MnV2 in I4/mmm, tetragonal (under biaxial strain of -0.5% in the (110) plane) was studied in optB88-vdW, where its volume equals 12.1 A^3/atom. ordered Zr0.75Ti0.25S2 in R-3m, rhombohedral was studied in DFT (PBEsol), where its formation enthalpy equals -1.52 eV atom⁻¹. Within DFT (PBEsol), Ga2B2P3Sb in R3m, rhombohedral (remark: doubtful) is found to have an electron effective mass of 0.36 m_e. ordered Sn1.5Ge1.5Pb in R3m, rhombohedral was studied in DFT (PBEsol), where its formation enthalpy equals 0.15 eV atom⁻¹. Cd5Mg2Se2Te5 in R3m, rhombohedral was studied in hybrid DFT (HSE06), where its computed bandgap equals 1.30 eV. When AgCa (Cmcm) is measured, the formation enthalpy is -56 kJ/mol, or -0.29 eV per atom (by solution calorimetry). Within hybrid DFT (HSE06), AgCa in Cmcm, orthorhombic is found to have a formation enthalpy of -0.29 eV atom⁻¹. Within HISS, In2Al5As4Bi3 in R3m, rhombohedral (uniaxially strained by -0.8% along [1-100]) is found to have a volume of 27.6 A^3/atom. AuTa4C2As in P-6m2, hexagonal was studied in DFT (r2SCAN), where its density of states N(E) averaged over approximately EF ± 0.2 eV equals 0.299 states/eV per atom.